Simulation summary

r2SCAN+D3(BJ) gives a Pb-on-Al substitution (Pb_{Al}) (next to 3 As and 1 P) in GaAl2P2As [P3m1] (1 in 8) (remark: doubtful: the moment doesn't fit the electron count, so bands are partly filled on this k-mesh) a calculated width of the largest electronic gap close to EF of 0.650 eV and a calculated highest occupied to lowest unoccupied eigenvalue gap of 0.000 eV.
AM05 predicts that WAs [I41md] has a N(E) within ~0.2 eV of EF of 0.620 states/eV per atom and a Fermi velocity averaged over the Fermi surface of 4.151 10⁵ m/s.
GGA-PBE predicts that La3GdPt4Bi4 [P-43m] has a max. atomic spin moment ms of 6.958 Bohr magnetons.
GGA-PBE gives the HfZrNi2Sn2(11-20) surface [R3m] (8.7 Å film) a calculated Eg of 0.00 eV.
GGA-PBEsol gives Li7ZnSi4 [R-3m] (far pair) a minimum distance between the two zinc atoms of 5.260 Å.
r2SCAN+D3(BJ) gives InSb2S4Cl [C2/m] a cell volume per atom of 24.2 Å^3/atom. As measured, it has a volume of 24.32 Å³/atom (293 K, diffraction).
GGA-PBE gives ZnBi [Pbca] a N(E) within ~0.4 eV of EF of 0.156 states/eV per atom.
GGA-PBE gives a Cl-on-Se substitution (Cl_{Se}) in Pb4S3Se [I4/mmm] (1 in 4) an a-axis lattice constant of 6.076 Å, a c of 12.10 Å, a mean distance between the dopant and its 6 nearest neighbours of 3.125 Å and a ΔV/V (per-atom volumes) of 0.059 %.
LDA predicts that Sn8Sb4BrCl3 [R-3m] has a cell volume per atom of 28.5 Å^3/atom.
GGA-PBE predicts that AuNiPdSn [P3m1] has a calculated Eg of 0.00 eV.
WC predicts that the Ga5PAs4(11-20) surface [R3m] (7.9 Å film) has an ionization potential of 4.96 eV.
GGA-PBEsol gives NbRu2Ti [Fm-3m] an enthalpy of formation of -0.46 eV atom⁻¹.